DFT results

compound, symmetry, case, theory, remark, result, expt.
Zr2GeC, No. 160, lattice fixed to that of Ti2GeC, r2SCAN-L, -, DOS within ~0.2 eV of EF 0.384 states/eV per atom; mean Fermi velocity ⟨vF⟩ 5.351 10⁵ m/s, -
Sc5C3N, No. 186, -, PET-MAD-S 1.6 (machine-learned potential), -, G_VRH 54.10 GPa; Young's modulus (Voigt–Reuss–Hill average) 140.7 GPa; second-order elastic constant C11 173.5 GPa; second-order elastic constant C12 100.0 GPa; second-order elastic constant C13 78.96 GPa; second-order elastic constant C33 191.7 GPa, -
Mg2Ga, No. 129, -, MACE-MPA-0 (machine-learned potential), -, G_VRH 10.55 GPa; Young's modulus (Voigt–Reuss–Hill average) 28.93 GPa; second-order elastic constant C11 42.08 GPa; second-order elastic constant C12 39.24 GPa; second-order elastic constant C13 26.04 GPa; second-order elastic constant C33 71.67 GPa, -
Ga2AlPAs2, P3m1, -, PBEsol, -, hole effective mass (harmonic mean over directions) 0.145 m_e; G_VRH 44.51 GPa; Young's modulus (Voigt–Reuss–Hill average) 111.6 GPa; second-order elastic constant C11 143.7 GPa; second-order elastic constant C12 46.41 GPa, -
Sr3PtO4, No. 139, lattice fixed to that of Ba3PtO4, HSE06, -, computed smallest valence-to-conduction band gap at the same k-point 3.499 eV, -
Fe2AlGa3O8, No. 166, -, v2-sregTM, not the ground state, net spin moment 0.6 μB per atom, -
MgHgPb2As3P, No. 1, -, PBEsol, -, ΔEf 0.0 eV per atom, -
LiAg3I4, No. 121, +2% (001) biaxial strain, r2SCAN+D3(BJ), -, computed smallest valence-to-conduction band gap at the same k-point 2.379 eV, -
Mg2AgZn2Hg, No. 12, -, PBEsol, -, lattice parameter a 9.203 angstrom; length of lattice vector b 5.168 angstrom; unit-cell parameter c 5.506 angstrom; ρ 7.530 g/cc; average nearest-neighbour interatomic distance 2.774 angstrom; angle between the a and c axes of the conventional cell 124.8 deg, -
TiSn2Se6, C2/m, -3.6% uniaxial strain along [010], optB86b-vdW, -, volume per atom 25 Å^3/atom, -
NiSi2 (nickel disilicide), No. 225, +2% (001) biaxial strain, r2SCAN, without LO-TO splitting, highest Γ-point phonon frequency 362 cm^-1, -
Mg5InSi, No. 123, -, PBEsol, -, lowest zone-center optical phonon frequency (negative if imaginary) 96.23 cm^-1; basal-plane ρe-ph at 300 K 11.06 μΩ-cm; e-ph resistivity at 300 K (I ∥ c) 12.25 μΩ-cm; λ 0.401; mean free path le of conduction electrons at 300 K 12.05 nm, -
Pt6MgAl, No. 225, -, r2SCAN+D3(BJ)-ATM+SOC, -, DOS within ~0.2 eV of EF 0.674 states/eV per atom, -
Rb3BAs2, No. 15, under +1.8% shear between [001] and [010], PBEsol, -, strain energy per atom 0.245 meV/atom; τ 0.130 GPa, -
Sr4SeTe3, Cmmm, -, PBEsol, -, volume per atom 35 Å^3/atom, -
3R-MoSe2, R3m, -, CHGNet 0.3.0+D3(BJ) (machine-learned potential), -, volume per atom 20 Å^3/atom, -
AlSbSiS, P3m1, -, PBEsol on HSE06 bands + SOC, doubtful, hole mobility along the c axis at 300 K 0.558 cm²/Vs, -
HfZr4S10, C2/m, -, rMS-RPBEl, doubtful: it includes the strain energy of another functional's geometry, ΔEf -1.5 eV per atom, -
MgZnGeSe4, No. 82, -, PET-MAD-S 1.6 (machine-learned potential), -, lowest zone-center optical phonon frequency (negative if imaginary) 72.86 cm^-1, -
LuNbSe4, No. 15, -, r2SCAN, -, lattice parameter a 8.071 angstrom; length of lattice vector b 14.01 angstrom; unit-cell parameter c 6.410 angstrom; ρ 6.678 g/cc; average nearest-neighbour interatomic distance 2.570 angstrom; angle between the a and c axes of the conventional cell 126.8 deg, -
C2F6O3, No. 2, under 3 GPa, rVV10, -, volume per atom 10 Å^3/atom, C2F6O3 (P-1) at ambient pressure: volume 12.73 Å³/atom (diffraction)
monoclinic GaTe, C2/m, -, r2SCAN+D3(BJ), -, lowest zone-center optical phonon frequency (negative if imaginary) 41.06 cm^-1, -
rock-salt lead(II) sulfide, -, +1.5% uniaxial deformation along [110], LDA, -, lowest zone-center optical phonon frequency (negative if imaginary) 82.92 cm^-1, -
KHBr2, No. 166, lattice fixed to that of KHCl2, r2SCAN+D3(BJ), -, εs 5, -